Computed values

crystal & symmetry & case & method & remark & calculated min. direct gap [eV] & expt. \\
\hline
indium(II) telluride & P6$_{3}$/mmc, hexagonal & - & PBE0 & - & 1.523 & InTe (P63/mmc): band gap = 2.1 eV (film, 1 layer, scanning tunnelling spectroscopy) \\
GaAl2BSb4 & Pmm2 & - & hybrid DFT (HSE06) & - & 0.780 & - \\
AlBNSb & P$\bar{6}$m2, hexagonal & - & PBE+D3(BJ) & doubtful: the gap is so narrow that the bands may be crossed or inverted & 0.285 & - \\
Sc4AlGaN6 & C2/m & +0.8% biaxial strain in the (001) plane & PBEsol0 & - & 3.352 & - \\
B2NP & C2/m & at 0.5 GPa & DFT (r2SCAN) & - & 1.261 & - \\
KLiBi2O6 & R32 & on the lattice of KLiNb2O6 & HSE06@PBE & - & 1.500 & - \\
chromium disilicide & P6$_{4}$22, hexagonal & external pressure of 4.5 GPa & vdW-DF-cx & - & 0.544 & CrSi2 (P6222) at ambient pressure: smallest direct gap = 0.67 eV (optical absorption) \\
periclase (magnesium monoxide) & - & under biaxial strain of +1.6% in the (111) plane, other dimensions fixed & GW (G0W0@PBE) & - & 6.438 & unstrained MgO (magnesia, Fm-3m): band gap = 7.8 eV \\
GeSi$_{2}$C$_{3}$ & I$\bar{4}$m2, tetragonal & constrained to the PbSi$_{2}$C$_{3}$ lattice & mBJ & - & 2.978 & - \\
LaCuNCl & R3m, rhombohedral & - & PBEsol0 & - & 4.110 & - \\
ordered W$_{0.5}$Mo$_{0.5}$O$_{3}$ & - & free-standing 2D crystal, +1.5% uniaxial strain along the shortest lattice vector & hybrid DFT (HSE06) & - & 3.360 & - \\
digallium trisulfide & Imm2, orthorhombic & external pressure of 4 GPa & PBEsol+D3(BJ)+SOC & - & 1.604 & Ga2S3 (Cc) at ambient pressure: band gap = 3.2 eV \\
lead sulphide & Fm$\bar{3}$m, cubic & constrained to the PbSe lattice & AM05 & - & 0.712 & unstrained PbS (rocksalt, Fm-3m): smallest direct gap = 0.41 eV (300 K) \\
ordered In$_{0.5}$Al$_{0.5}$P & P$\bar{4}$m2, tetragonal & - & hybrid DFT (HSE06) & - & 2.547 & In0.5Al0.5P (alloy, F-43m): smallest direct gap = 2.69 eV (film, 5 K) \\
zinc tin oxide ZnSnO$_{2}$ & P4mm, tetragonal & - & DFT (r2SCAN) & - & 2.140 & - \\
cotunnite-type calcium dihydride & Pnma, orthorhombic & - & PBE0@PBE & - & 5.741 & - \\